DFT results

At the PET-OMat-S (machine-learned potential) level, InAl2Ni5 [Cmmm] (remark: without LO-TO splitting) shows a highest zone-center phonon of 310 cm-1. According to WC, BiScO3 [C2/m] has a volume of 14 Å³/atom. When BiScO3 (C2) is measured, the volume is 13.73 Å³/atom (diffraction). According to GGA-PBEsol, PbSiTeO6 [P-6c2] has a lowest optical phonon at the zone centre (negative if imaginary) of 64.67 cm⁻¹, a mean electronic relative permittivity of 4.293, a long-wavelength refractive index (mean over directions) of 2.072 and a birefringence (extraordinary less ordinary index) of -0.011. According to HSE, BaAsP2 [P-1] has a calculated band gap of 1.1 eV.